Computed values

## iron(II) aluminate spinel
LAK results
elastic constant C33: 277 GPa
elastic constant C44: 123 GPa
elastic constant C66: 123 GPa
expt.: C44 133.5 GPa (hercynite, spinel, single crystal, 298 K)

## Lu5Ge3 (P63/mcm)
PET-OMATPES (a learned potential that was trained on r²SCAN), at its own relaxed structure and not DFT's results
formation energy: -0.90 eV per atom
expt.: formation enthalpy -744.8 kJ/mol (298.15 K)